According to PBE+D3(BJ), In3Se2S (space group Cm) has a calculated VBM–CBM gap of 0.47 eV. At the HSE06@PBE level, ordered Sn0.5Si0.25Ge0.25S2 (space group C2) shows a calculated VBM–CBM gap of 2.66 eV. Experimentally, bulk C (adamantine) has a band gap of 5.6 eV (300 K). At the HSEsol level, the (10-10) surface of lonsdaleite (C) (space group P63/mmc) (10.8 Å film, hydrogen-capped) shows a calculated VBM–CBM gap of 2.76 eV. At the PBE+D3(BJ) level, a freestanding sheet of MgPb3I8 (space group P2/m) (1-layer-thick film) shows a calculated VBM–CBM gap of 2.68 eV. At the PBE level, an ordered ZnSe0.5S0.5(100) slab (space group Pmn21) (t_film = 7.8 Å) shows a calculated VBM–CBM gap of 2.85 eV. According to PBEsol, SnC2Si5 (space group Amm2) has a calculated VBM–CBM gap of 0.00 eV. According to HSE06, cubic perovskite rubidium magnesium fluoride (space group Pm-3m) has a calculated VBM–CBM gap of 9.19 eV. At the LDA level, PbSi3C4 (space group P-43m) shows a calculated VBM–CBM gap of 2.00 eV. At the LDA level, ordered Ba0.5Sr0.5HfO3 (space group I-42m) shows a calculated VBM–CBM gap of 3.75 eV. Experiment gives Nb3In (Pm-3n) a band gap of 0 eV (a metal, no gap). According to SCAN, Nb3In (space group Pm-3n) has a calculated VBM–CBM gap of 0.00 eV. Experimentally, W0.5Mo0.5S2 (alloy, P63/mmc) has a band gap of 2.2 eV (1 layer, 300 K, scanning tunnelling spectroscopy). According to HSE06@PBE, a freestanding sheet of ordered W0.5Mo0.5S2 (space group Pm) (number of layers: 2) has a calculated VBM–CBM gap of 1.78 eV. According to revTPSS, Ba2CaPbNb4O12 (space group I4/mmm) has a calculated VBM–CBM gap of 0.00 eV. According to HSE06@PBE, ordered In0.5Ga0.5Se (space group Cm) has a calculated VBM–CBM gap of 1.12 eV. At the HSE06@PBE level, AlBN2 (space group P3m1) shows a calculated VBM–CBM gap of 5.54 eV. At the PBEsol level, the (010) surface of SnGe2Se3 (space group Cm) (6.0 Å film) shows a calculated VBM–CBM gap of 0.59 eV. Experiment gives ZnGeP2 (I-42d) a band gap of 2.2 eV (chalcopyrite, 0 K, direct). According to PBE, chalcopyrite-type ZGP has a calculated VBM–CBM gap of 1.17 eV.